First-principles data

compound  symmetry  system  theory  remark  calculated energy band gap [eV]  lab value
BaMnCoP2  -  (100) slab, around 8 angstroms thick, outermost manganese swapped out for titanium  r2SCAN meta-GGA  -  0.00  -
Sr4Mg2Bi3P  Cm, monoclinic  -  GLLB-SC  -  1.42  -
Sc5MoN6  C2/m, monoclinic  (010) facet, film thickness 4.7 Å  HSE06 hybrid DFT  -  0.00  -
NbVMo3  Cmcm, orthorhombic  (110) facet, film thickness 8.5 Å  r2SCAN meta-GGA  -  0.00  -
Pb4GeSe5  I4, tetragonal  (100) facet, film thickness 9.5 Å  HSEsol  -  1.58  bulk Pb4GeSe5 (alloy, Fm-3m): band gap 0.35 eV (300 K)
RhIn2  P-62m, hexagonal  (10-10) facet, film thickness 6.4 Å  HSE06 hybrid DFT  -  0.00  -
RuNi8  I4/mmm, tetragonal  -  HSE12s  -  0.00  -
V3W5  Im-3m, cubic  -  r2SCAN meta-GGA  -  0.00  -
rhombohedral BaBiO3  R-3  (11-20) surface, 9.3 Å film  HSEsol  -  1.54  -
CaHgI2  R-3m, rhombohedral  (11-20) facet, film thickness 6.6 Å  WC  -  2.73  -
ZnCN2  R-3m, rhombohedral  -  HSEsol  -  3.36  ZnCN2 (I-42d): band gap 4.32 eV (indirect gap)
CeRuSi3  I4mm  (100) surface, 4.1 Å film  r2SCAN+SOC  -  0.00  bulk CeRuSi3 (I4mm): band gap 0 eV (a metal, no gap)
LuScTl2Se4  P2/m, monoclinic  -  r2SCAN meta-GGA  -  1.02  -
InAl3P3Sb  Pm  -  r2SCAN+D3(BJ)  -  0.91  -
TiAl6  C2/m, monoclinic  (100) facet, film thickness 14.2 Å  DFT (PBEsol)  -  0.00  -
BeNaAgSiSe4  I-4, tetragonal  -  DD-RSH-CAM  -  2.98  -
RbLuO2  P6_3/mmc, hexagonal  (11-20) facet, film thickness 8.5 Å  DFT (PBEsol)  -  1.72  -
ZrIrCuAl  F-43m, cubic  -  OFR2  -  0.00  -
CsKMgSnS4  I222  -  r2SCAN meta-GGA  -  2.97  -
BaV2F6  P-31m, trigonal  (11-20) facet, film thickness 11.0 Å  HISS  not the ground state  3.74  -
NiAs-type CoSb  -  (11-20) facet, film thickness 9.6 Å  HSE06 hybrid DFT  -  0.00  -
BaPd2Ga  Pmmn, orthorhombic  (010) facet, film thickness 13.9 Å  HSE06 hybrid DFT  -  0.00  -
RuIr3  Pm-3m  (111) surface, 6.6 Å film  TM  -  0.00  -
Zr2SSe3  Pmn2_1, orthorhombic  atomically thin sheet, number of layers: 4  HSEsol  -  0.93  -